{"formula": "AgI", "sg": "Fm-3m", "xc": "PBEsol", "remark": "without LO-TO splitting", "highest Γ-point phonon frequency [1/cm]": 68, "expt.": "AgI (P63mc): highest zone-centre phonon = 112 cm⁻¹ (nanostructure, Raman scattering)"}
{"formula": "monoclinic Ge₂Sb₂S₅", "sg": "Cm, #8", "xc": "r2SCAN", "formation enthalpy [eV/atom]": -0.20}
{"formula": "monoclinic AlNbO4", "sg": "C2/m", "case": "-4.5% biaxial strain in the (001) plane", "xc": "r²SCAN+rVV10", "ΔE vs. the undeformed cell [meV per atom]": 65.29, "mean in-plane stress σ∥ (positive = tensile) [GPa]": -20.32}
{"formula": "monoclinic SnGe₅Te₆", "sg": "Pm, #6", "xc": "PBEsol", "formation enthalpy [eV/atom]": -0.12}